{"formula": "L21 TiCo2Al", "xc": "r2SCAN", "electronic DOS in a window of about ±0.2 eV centered on the Fermi energy [states/eV per atom]": 0.294, "average band velocity magnitude at EF [10⁵ m/s]": 4.583, "spin polarization P close to the Fermi level [%]": 98.96, "maximum local spin moment [Bohr magnetons]": 0.817, "experimental value": "ordered moment 0.35 μB (for Co)"}
{"formula": "tetragonal TaNb2N3", "sg": "No. 123", "xc": "LDA+SOC", "electronic DOS in a window of about ±0.2 eV centered on the Fermi energy [states/eV per atom]": 0.775}